Calculated properties

[AM05] Ag2CdGeTe2Se2 in C2 (remark: doubtful: the gap is so narrow that the bands may be crossed or inverted): calculated smallest direct gap = 0.050 eV
[mBJ] Sb2S2Se in #166, at 3 GPa: calculated band gap = 0.68 eV [experiment: Sb2S2Se (alloy, Pnma): band gap = 1.42 eV (film, optical transmission)]
[MACE-MPA-0 (machine-learned potential)] MoCd4 in #229, on the lattice of MoIn4: lowest optical phonon at the zone centre (negative if imaginary) = 18.00 cm⁻¹
[SevenNet-l3i5 (machine-learned potential)] SnGeSi in #156, -2% biaxial strain in the (0001) plane: energy relative to the unstrained cell = 6.833 meV/atom, mean in-plane stress, positive in tension = -2.185 GPa
[HSE06] ScTeH in #187: lowest optical phonon at the zone centre (negative if imaginary) = 211.9 cm⁻¹
[PBEsol] MgY2Au in #123: volume = 24.1 Å³ per atom
[r²SCAN] Li2RaSiS4 in #121: calculated smallest direct gap = 3.247 eV
[r²SCAN] ilmenite-type ZnTiO3 in #148: lowest optical phonon at the zone centre (negative if imaginary) = 138.1 cm⁻¹, mean electronic relative permittivity = 5.316, long-wavelength refractive index (mean over directions) = 2.306, birefringence (extraordinary less ordinary index) = -0.226